| crystal | symmetry | theory | K_0 [GPa] | experiment |
|---|---|---|---|---|
| BiSbSeTe2 | Cm | MACE-MPA-0+D3(BJ) (machine-learned potential) | 35 | - |
| TaNbCr2Mo8 | C2/m | r²SCAN | 252 | - |
| In2Ga4As3Sb3 | P31m | PET-OMat-S+D3(BJ) (machine-learned potential) | 52 | - |
| Hf3TiMo2C4N2 | C2 | MACE-MPA-0 (machine-learned potential) | 270 | - |
| intermetallic Ti5WRu6 | Immm | GGA-PBEsol | 248 | - |
| BaSrAgSbO6 | I-4 | PBEsol+D3(BJ) | 128 | - |
| TiAu8 | I4/mmm | PET-OMat-S (machine-learned potential) | 132 | - |
| BaSc2HfO6 | Pmc21 | GGA-PBEsol | 165 | - |
| intermetallic Sr3Pd2Al9 | Immm | GGA-PBEsol | 57 | - |
| Ga4Al3P7 | I-4m2 | PET-OMat-S (machine-learned potential) | 78 | - |
| calcium nickel silicide CaNi4Si2 | I4/mcm | PET-OMat-S (machine-learned potential) | 144 | - |
| Cs2CaZn2Se3S | Cm | GGA-PBEsol | 28 | - |
| La5NO2Se2S2 | C2/m | SevenNet-0 (machine-learned potential) | 69 | - |
| Sn5Si | Cmc21 | PET-OMat-S (machine-learned potential) | 33 | - |
| intermetallic Ni2InSn3 | Pn-3m | GGA-PBEsol | 95 | - |
| cobalt palladium zirconium silicide Co3PdZr2Si4 | C222 | GGA-PBEsol | 193 | - |
| Cd2STe | I-42d | GGA-PBEsol | 50 | - |
| intermetallic ZrCuGa | F-43m | GGA-PBEsol | 125 | - |
| TaNb3AsP3 | C2 | GGA-PBEsol | 200 | - |
| YSc2In3Te6 | C2/m | PET-OMAD-S (machine-learned potential) | 33 | - |
| hafnium niobium tungsten carbide Hf2NbWC3 | P-1 | PET-OMAD-S (machine-learned potential) | 225 | - |
| Cu2Al2SeTe3 | C2 | GAM | 40 | - |
| InGa5Al2N4P4 | P1 | MACE-MPA-0 (machine-learned potential) | 91 | - |
| zinc silicon phosphide (ZnSiP2) | C2 | GGA-PBEsol | 93 | ZnSiP2 (I-42d): bulk modulus = 97.5 GPa (powder) |